First-principles data

HSE03 gives half-Heusler LuNiSb (space group F-43m) a computed band gap of 0.25 eV.

DFT-PBEsol gives IrO2 (space group P42/mnm) (+1.6% biaxial strain in the (001) plane) a computed band gap of 0.00 eV. Experimentally, unstrained IrO2 (rutile, P42/mnm) has a band gap of 0 eV (metallic, no gap).

SCAN predicts that antifluorite Mg₂Sn (fixed Mg₂Pb cell) has a computed band gap of 0.00 eV. As measured, unstrained Mg2Sn (Fm-3m) has a band gap of 0.33 eV (0 K, indirect).

WC predicts that orthorhombic AgAl (space group #59) has a computed band gap of 0.00 eV.

DFT-r2SCAN gives trigonal NiRhAl (space group #156) a computed band gap of 0.00 eV.

GW (G0W0@PBE) gives B1 CaTe (pressure: 0.5 GPa) a computed band gap of 2.70 eV. In experiments on CaTe (Fm-3m) at ambient pressure, the optical gap is 4.1 eV.

DFT-r2SCAN predicts that rocksalt RbBr (space group #225) has a computed band gap of 4.98 eV. Measurements on RbBr (Fm-3m) find a band gap of 7.2 eV (NaCl structure).

HSEsol gives ScGaN2 (space group P-4m2) a computed band gap of 3.12 eV.

DFT-HSE06 predicts that Al3NP2 (space group P3m1) has a computed band gap of 0.84 eV.

WC predicts that cubic AlAs (space group #216) (fixed AlP cell) has a computed band gap of 1.14 eV. Experiment gives unstrained AlAs (cubic, F-43m) a band gap of 2.16 eV (indirect).

SCAN predicts that trigonal BeCdSSe (space group #156) (under biaxial strain of -3.6% in the (0001) plane) has a computed band gap of 0.93 eV.

DFT-HSE06 gives cubic Mg₈SiGe₃ (space group #221) a computed band gap of 0.47 eV.